{"formula": "TiRhCoAl", "sg": "Pmmm, orthorhombic", "xc": "PBEsol", "density of states N(E) averaged over approximately EF ± 0.2 eV [states/eV per atom]": 0.681, "average Fermi velocity [10⁵ m/s]": 2.904, "spin polarisation near the Fermi level [%]": 21.54, "maximum site-projected spin moment [μB]": 0.539, "free-carrier plasma energy averaged over all directions [eV]": 3.977, "bulk resistivity × MFP, directional mean [10⁻¹⁶ Ω m²]": 11.89}
{"formula": "SnMoS₂Se₂", "sg": "P3m1, trigonal", "xc": "LDA (VWN)", "density of states N(E) averaged over approximately EF ± 0.2 eV [states/eV per atom]": 0.267}
{"formula": "Au₃Ag₃Sn₂", "sg": "Amm2, orthorhombic", "xc": "vdW-DF-cx", "remark": "doubtful", "density of states N(E) averaged over approximately EF ± 0.2 eV [states/eV per atom]": 0.308}
{"formula": "IrCuAl6", "sg": "P-6m2", "case": "at 7.5 GPa", "xc": "PBEsol", "density of states N(E) averaged over approximately EF ± 0.2 eV [states/eV per atom]": 0.316}
{"formula": "LaTiO3", "sg": "P3m1", "xc": "PBEsol", "density of states N(E) averaged over approximately EF ± 0.2 eV [states/eV per atom]": 0.514, "spin polarisation near the Fermi level [%]": 92.12, "maximum site-projected spin moment [μB]": 0.763, "expt.": "LaTiO3 (orthorhombic, Pnma): ordered moment = 0.45 μB (for Ti, 10 K)"}
{"formula": "AgAl3", "sg": "P4/mmm", "case": "-2% biaxial strain in the (001) plane", "xc": "PBEsol", "remark": "doubtful", "density of states N(E) averaged over approximately EF ± 0.2 eV [states/eV per atom]": 0.343, "average Fermi velocity [10⁵ m/s]": 9.874, "strain energy [meV per atom]": 7.950}
{"formula": "Fe₂NiSi", "sg": "F4̄3m, cubic", "case": "external pressure of 20 GPa", "xc": "PBEsol", "density of states N(E) averaged over approximately EF ± 0.2 eV [states/eV per atom]": 1.034, "average Fermi velocity [10⁵ m/s]": 2.656, "spin polarisation near the Fermi level [%]": -49.46, "maximum site-projected spin moment [μB]": 2.307}
{"formula": "WMoGeSi3", "sg": "Cm", "xc": "PW91", "density of states N(E) averaged over approximately EF ± 0.2 eV [states/eV per atom]": 0.106}
{"formula": "ZrWGa₆", "sg": "C2/m, monoclinic", "case": "(010) plane strained biaxially by +1%", "xc": "PBE", "density of states N(E) averaged over approximately EF ± 0.2 eV [states/eV per atom]": 0.334, "strain energy [meV per atom]": 1.995, "mean in-plane stress σ∥ (positive = tensile) [GPa]": 1.995}
{"formula": "SnZn3Te4", "sg": "P4/mmm", "xc": "WC", "remark": "doubtful", "density of states N(E) averaged over approximately EF ± 0.2 eV [states/eV per atom]": 0.338}
{"formula": "ordered Mg₀.₅Hg₀.₂₅Zn₀.₂₅O", "sg": "P4mm, tetragonal", "xc": "r2SCAN", "remark": "doubtful", "density of states N(E) averaged over approximately EF ± 0.2 eV [states/eV per atom]": 0.027}
{"formula": "TiSSe", "case": "2D form", "xc": "WC", "remark": "doubtful", "density of states N(E) averaged over approximately EF ± 0.2 eV [states/eV per atom]": 0.187}
{"formula": "Ni3Os", "sg": "I4/mmm", "xc": "PBE", "density of states N(E) averaged over approximately EF ± 0.2 eV [states/eV per atom]": 1.374, "average Fermi velocity [10⁵ m/s]": 2.188}
{"formula": "V₆PtPd", "sg": "P4/mmm, tetragonal", "xc": "LDA", "density of states N(E) averaged over approximately EF ± 0.2 eV [states/eV per atom]": 1.284}
{"formula": "ordered TiS₁.₅Se₀.₅", "sg": "P3m1, trigonal", "case": "(0001) plane strained biaxially by -2.4%", "xc": "LDA", "density of states N(E) averaged over approximately EF ± 0.2 eV [states/eV per atom]": 0.301}
{"formula": "CuAuZn₂Ge₂", "sg": "R3m, rhombohedral", "xc": "WC", "density of states N(E) averaged over approximately EF ± 0.2 eV [states/eV per atom]": 0.307}
{"formula": "W₂CoB₂", "sg": "Immm, orthorhombic", "case": "external pressure of 6 GPa", "xc": "PBEsol", "density of states N(E) averaged over approximately EF ± 0.2 eV [states/eV per atom]": 0.469}
{"formula": "FeCoGa₂", "sg": "P4/mmm, tetragonal", "case": "lattice fixed to that of FePtGa₂", "xc": "PBE", "remark": "doubtful", "density of states N(E) averaged over approximately EF ± 0.2 eV [states/eV per atom]": 0.844, "average Fermi velocity [10⁵ m/s]": 2.411, "spin polarisation near the Fermi level [%]": -57.10, "maximum site-projected spin moment [μB]": 1.187}
{"formula": "AlB2-type MgB2", "sg": "P6/mmm", "case": "at 9 GPa", "xc": "PW91", "density of states N(E) averaged over approximately EF ± 0.2 eV [states/eV per atom]": 0.228, "average Fermi velocity [10⁵ m/s]": 8.454, "free-carrier plasma energy averaged over all directions [eV]": 7.223, "basal-plane Drude plasma energy ħω_p [eV]": 7.274, "unscreened plasma frequency along c [eV]": 7.119, "bulk resistivity × MFP, directional mean [10⁻¹⁶ Ω m²]": 8.755, "expt.": "MgB2 (P6/mmm): plasma energy = 6.3 eV (roughly, along c, from the spectral weight below 1.7 eV, at room temperature, by ellipsometry and reflectivity, on a single crystal); MgB2 (P6/mmm) at ambient pressure: plasma energy = 6.3 eV (in the basal plane, 295 K, ellipsometry and reflectivity)"}
{"formula": "NiSi", "sg": "Pmmn", "case": "+2.4% uniaxial strain along [010]", "xc": "PW91", "density of states N(E) averaged over approximately EF ± 0.2 eV [states/eV per atom]": 0.287, "average Fermi velocity [10⁵ m/s]": 5.689}
{"formula": "RbLaGe₂O₆", "sg": "P4/mmm, tetragonal", "xc": "PBE", "density of states N(E) averaged over approximately EF ± 0.2 eV [states/eV per atom]": 0.012}
{"formula": "La₂ZnVO₆", "sg": "P4/mmm, tetragonal", "xc": "PBE", "density of states N(E) averaged over approximately EF ± 0.2 eV [states/eV per atom]": 0.299, "spin polarisation near the Fermi level [%]": 77.75, "maximum site-projected spin moment [μB]": 0.776}
{"formula": "Sc₂HgO₂Te₂", "sg": "R3m, rhombohedral", "xc": "PBE+D3(BJ)", "density of states N(E) averaged over approximately EF ± 0.2 eV [states/eV per atom]": 0.335}
{"formula": "WNb₆", "sg": "Fmmm, orthorhombic", "xc": "PBEsol", "density of states N(E) averaged over approximately EF ± 0.2 eV [states/eV per atom]": 1.187}
{"formula": "PdMoTe₄", "sg": "P3̄m1, trigonal", "xc": "LDA (VWN)", "density of states N(E) averaged over approximately EF ± 0.2 eV [states/eV per atom]": 0.641}
{"formula": "SnSbBr", "sg": "P3m1, trigonal", "xc": "LDA", "remark": "doubtful", "density of states N(E) averaged over approximately EF ± 0.2 eV [states/eV per atom]": 0.331}
{"formula": "Ni₆SbSe₂", "sg": "I4mm, tetragonal", "case": "lattice fixed to that of Ni₆SbTe₂", "xc": "r2SCAN", "density of states N(E) averaged over approximately EF ± 0.2 eV [states/eV per atom]": 0.768}
{"formula": "Ge₂WCrTe₆", "case": "2D form, in-plane εxx = εyy = +2.4%", "xc": "PBEsol", "remark": "doubtful", "density of states N(E) averaged over approximately EF ± 0.2 eV [states/eV per atom]": 0.449, "spin polarisation near the Fermi level [%]": 31.53, "strain energy [meV per atom]": -9.864}
{"formula": "GeO2", "sg": "Fm-3m", "xc": "PBEsol", "density of states N(E) averaged over approximately EF ± 0.2 eV [states/eV per atom]": 0.026, "energy per atom referenced to the Pccn structure [meV per atom]": 446.4}
{"formula": "HgSnSe₃", "sg": "P3m1, trigonal", "case": "+3.6% axial strain along [112̄0] at fixed cross-section", "xc": "r²SCAN+D3(BJ)", "density of states N(E) averaged over approximately EF ± 0.2 eV [states/eV per atom]": 0.421}
{"formula": "YSc", "sg": "P-6m2", "case": "-2.4% biaxial strain in the (0001) plane", "xc": "PBEsol", "density of states N(E) averaged over approximately EF ± 0.2 eV [states/eV per atom]": 2.026, "average Fermi velocity [10⁵ m/s]": 2.172, "strain energy [meV per atom]": 10.94, "mean in-plane stress σ∥ (positive = tensile) [GPa]": -2.546}
{"formula": "TaSnPtS6", "sg": "P3m1", "case": "at 2 GPa", "xc": "LDA", "density of states N(E) averaged over approximately EF ± 0.2 eV [states/eV per atom]": 0.229}